{"formula": "barite-type CrBaO4", "xc": "r2SCAN0", "cell volume per atom [Å^3/atom]": 15.2, "measured": "volume = 15.38 Å³/atom (diffraction)"}